Computed values

With vdW-DF2, we obtain for NaGeCl3 (R3c) (+2.25% biaxial strain in the (0001) plane, other dimensions held) a computed band-gap energy of 3.1 eV.
Calculations on VTi2CN2 (#8) with GGA-PBEsol yield an average Ti-site bond length (6 nearest neighbors) of 2.136 Å.
Calculations on HgZnGe2Bi4 (#82) with r²SCAN yield a density ρ of 7.768 g cm⁻³, an avg. NN distance r_NN of 2.765 Å, a lattice parameter along the a axis of 6.475 Å, a c of 12.71 Å and an average Ge-site bond length (4 nearest neighbors) of 2.768 Å.
In the lab, SrO2 (I4/mmm) shows a volume of 13.76 Å³/atom (diffraction). Calculations on SrO2 (C2/c) with r²SCAN yield a cell volume per atom of 15 Å³/atom.
With evGW@r²SCAN, we obtain for PtBaSO6 (#149) a computed band-gap energy of 5.0 eV.
Calculations on TlGe2Sb (#122) with HSE06 yield a ΔE_f of 0.2 eV atom⁻¹.
With vdW-DF3-opt2, we obtain for rhombohedral BiAlO3 (R3c) a cell volume per atom of 11 Å³/atom.
Calculations on Zn3Mg3S2Se4 (#8) with HSE06 yield a lattice parameter along the a axis of 14.97 Å, a lattice parameter b of 4.060 Å, a c of 9.633 Å, a density ρ of 3.812 g cm⁻³, an avg. NN distance r_NN of 2.431 Å and a conventional-cell β of 105.1 deg.
With GGA-PBEsol, we obtain for SnAlMn (#62) (+1.6% biaxial strain in the (001) plane) a strain energy of 3.946 meV/atom and an average in-plane stress (tensile positive) of 2.594 GPa.
With BEEF-vdW, we obtain for Ta2RuNi (P4/mmm) a ΔE_f of -0.2 eV atom⁻¹.
With PET-MAD-S 1.6 (machine-learned potential), we obtain for InRu3Nb2 (#123) a lowest optical-branch frequency at the BZ center (negative for an imaginary mode) of 83.43 cm⁻¹.
With HSE06, we obtain for K2LiSb (F-43m) (remark: without LO-TO splitting) a highest optical phonon frequency at Γ of 199 cm⁻¹.
With HSE06+BSE, we obtain for ZrHf3O8 (#1) a binding energy E_bind of the lowest momentum-direct exciton of 0.641 eV, an energy of the first bright exciton of 5.447 eV and a refractive index at λ = 589 nm from the Bethe–Salpeter equation of 2.276.
Calculations on AlCo3 (#221) with HSE06 yield a near-Fermi-level density of states (DOS, window half-width ≈ 0.4 eV) of 0.292 states/eV per atom, a degree of spin polarisation around E_F of -8.26 %, a largest normal-mode wavenumber at the simulation cell's Brillouin-zone center of 350.6 cm⁻¹ and a largest on-site spin moment of 1.719 μB.
Calculations on Au2N2C2SO (Pm) (+1% biaxial strain in the (001) plane) with r²SCAN+D3(BJ) yield a lowest optical-branch frequency at the BZ center (negative for an imaginary mode) of 38.13 cm⁻¹.
With r²SCAN, we obtain for Cu3Ti (#139) (on the lattice of TiAl3) an avg. NN distance r_NN of 2.703 Å and an average Cu-site bond length (12 nearest neighbors) of 2.815 Å.
Calculations on Cs2AuI (P4/mmm) with GGA-PBEsol yield an elastic stiffness constant C13 of 7.81 GPa, an elastic stiffness constant C33 of 23.84 GPa, an elastic stiffness constant C44 of 8.17 GPa, a Poisson's ratio (Voigt–Reuss–Hill average) of 0.243, a longitudinal sound velocity v_l (polycrystalline) of 2.026 km s⁻¹ and a speed of sound (shear waves, polycrystal) of 1.180 km s⁻¹.
Calculations on Cd2Ge2AsP2Sb (#5) with revTPSS yield a computed band-gap energy of 0.2 eV.
Calculations on TiMo2Ir (F-43m) (on the lattice of TiMo2Al) with r²SCAN yield an electron-phonon coupling constant λ of 0.769 and an electron mean free path at 300 K of 2.432 nm.
With MACE-MPA-0 (machine-learned potential), we obtain for Zn2RhY3 (#123) a Voigt–Reuss–Hill shear modulus of 32.47 GPa, a Hill Young's modulus E_H of 84.21 GPa, an elastic stiffness constant C11 of 112.0 GPa, an elastic stiffness constant C12 of 55.50 GPa, an elastic stiffness constant C13 of 49.88 GPa and an elastic stiffness constant C33 of 91.13 GPa.
With GGA-PBEsol, we obtain for Ba2CaPbSe4 (P2/m) a Voigt–Reuss–Hill shear modulus of 25.00 GPa, a Hill Young's modulus E_H of 63.44 GPa, a Poisson's ratio (Voigt–Reuss–Hill average) of 0.269, a longitudinal sound velocity v_l (polycrystalline) of 3.748 km s⁻¹ and a speed of sound (shear waves, polycrystal) of 2.107 km s⁻¹.
With GGA-PBEsol, we obtain for SnTaSe2 (#187) a bulk modulus B_0 of 68 GPa.
With r²SCAN, we obtain for NiIrMo2 (#139) a computed band-gap energy of 0.0 eV.
With MACE-MPA-0 (machine-learned potential), we obtain for PbSi4C2Ge3 (Imm2) a Voigt–Reuss–Hill shear modulus of 23.95 GPa, a Hill Young's modulus E_H of 64.22 GPa, a Poisson's ratio (Voigt–Reuss–Hill average) of 0.341, a longitudinal sound velocity v_l (polycrystalline) of 4.396 km s⁻¹, a speed of sound (shear waves, polycrystal) of 2.162 km s⁻¹ and an elastic-constant Debye temperature T_D of 274.8 K.